formula; symmetry; system; functional; remark; result; experiment
Sn₄NbSc; I422, tetragonal; (110)-plane biaxial strain: +0.75%; PBEsol; -; atomic volume 23.1 Å^3/atom; -
AuCuSn8; C222; -1% uniaxial strain along [010]; PBE+D3(BJ); -; computed band gap 0.00 eV; -
Pb₂BiSbO₆; P4/mmm, tetragonal; at 4 GPa; PBE; -; atomic volume 15.4 Å^3/atom; -
ordered GaTe₀.₅Se₀.₅; R3m, rhombohedral; -; PBE+D3(BJ); doubtful; theoretical density 5.281 g cm⁻³; -
MnK₂S₂; Ibam, orthorhombic; -; PBEsol; -; atomic volume 26.2 Å^3/atom; volume = 27.06 Å³/atom (diffraction)
VNbSi₂; Pmmm, orthorhombic; -; PBE; -; K0 165 GPa; -
ordered W₀.₅Mo₀.₅N; P-6m2, hexagonal; (0001)-plane biaxial strain: +1.2%; PBEsol; -; "a 2.866 Å; c-axis lattice parameter 22.57 Å; theoretical density 12.74 g cm⁻³; mean NN distance 2.166 Å; shortest center-to-vertex distance in the N coordination polyhedron 2.156 Å; distance from N to its farthest first-shell neighbor 2.191 Å"; -
Hf₂CB; R-3m, rhombohedral; -; PET-OMAD-S (machine-learned potential); -; "G_Hill 122.0 GPa; Young's modulus (Voigt–Reuss–Hill average) 303.9 GPa; C11 355.9 GPa; C12 120.3 GPa; C13 131.2 GPa; C33 316.3 GPa"; -
Ta₂Ni; Fm-3m, cubic; +1.6% axial strain in the [001] direction; LAK; -; electronic density of states near the Fermi level (within about 0.2 eV) 1.160 states/eV per atom; -
LiCu₂Lu; Fm-3m, cubic; -; PBEsol; -; formation enthalpy -0.06 eV/atom; -
calcite-type AlBO₃; -; -; PBE; -; computed band gap 5.82 eV; -
HfSiC₂; P6₃mc, hexagonal; (10-10)-plane biaxial strain: +1.5%; HSE06@PBE; -; computed band gap 1.69 eV; -
Ga₄TeSe₂S; P3m1, trigonal; (0001)-plane biaxial strain: -1.5%; PBE+D3(BJ); -; "E_strain 4.075 meV atom⁻¹; mean in-plane stress (negative in compression) -1.685 GPa"; -
γ-Li₃AsO₄; Pnma, orthorhombic; -; PBE; -; atomic volume 11.1 Å^3/atom; -
ordered Al₂S₁.₅Se₁.₅; P2/m, monoclinic; +0.75% axial strain in the [100] direction; MACE-MPA-0+D3(BJ) (machine-learned potential); -; "E_strain 0.386 meV atom⁻¹; stress along the uniaxial loading direction (positive for tension) 0.829 GPa"; -
RbFeF3; Pm-3m; -; PBEsol; not the ground state; formation enthalpy -2.26 eV/atom; -
ordered CdS₀.₅Se₀.₅; R3m, rhombohedral; (0001)-plane biaxial strain: -3%; SevenNet-l3i5+D3(BJ) (machine-learned potential); -; atomic volume 26.1 Å^3/atom; -
BiHgO₂; P6₃/mmc, hexagonal; -; BLYP; -; atomic volume 20.5 Å^3/atom; -
AlFeLa₂O₆; R-3, rhombohedral; (0001)-plane biaxial strain: +1.5%; SevenNet-l3i5 (machine-learned potential); -; atomic volume 12.0 Å^3/atom; -
NbTaK₂O₆; P4/mmm, tetragonal; at 5 GPa; PBEsol; -; computed band gap 1.55 eV; KTa0.5Nb0.5O3 (alloy) at ambient pressure: band gap = 3.6 eV
AlInPSb; P3m1, trigonal; -; PET-MAD-S 1.6 (machine-learned potential); -; atomic volume 27.5 Å^3/atom; -
SnScGeSbSe₅; P3m1, trigonal; (0001)-plane biaxial strain: +2%, cell clamped out of plane; r2SCAN; -; electron effective mass 0.37 m_e; -
Al₂BiLaO₆; R32, rhombohedral; at 7.5 GPa; PBEsol; -; "a 5.293 Å; c-axis lattice parameter 12.84 Å; theoretical density 7.960 g cm⁻³; mean NN distance 1.985 Å; mean distance between the aluminum site and the 6 closest atoms 1.880 Å"; -
TiZrBa₂O₆; Pmm2, orthorhombic; relaxed from Pm; PBEsol; -; "theoretical density 6.151 g cm⁻³; mean NN distance 2.138 Å; a 4.094 Å; b-axis lattice constant 8.103 Å; c-axis lattice parameter 4.148 Å; d_min(Ti–any atom) 1.830 Å"; -